crystal & symmetry & system & experiment & method & average volume per atom [Å³ per atom] \\
\hline
Mn4N (tetramanganese nitride) & Pm-3m, #221 & +1.5% biaxial strain in the (110) plane & unstrained Mn4N (Pm-3m): volume = 11.57 Å³/atom (diffraction) & SevenNet-l3i5 (machine-learned potential) & 10.7 \\
β-CoGa & - & +3.6% uniaxial strain along [001] & unstrained CoGa (Pm-3m): volume = 11.92 Å³/atom (diffraction) & SCAN & 11.5 \\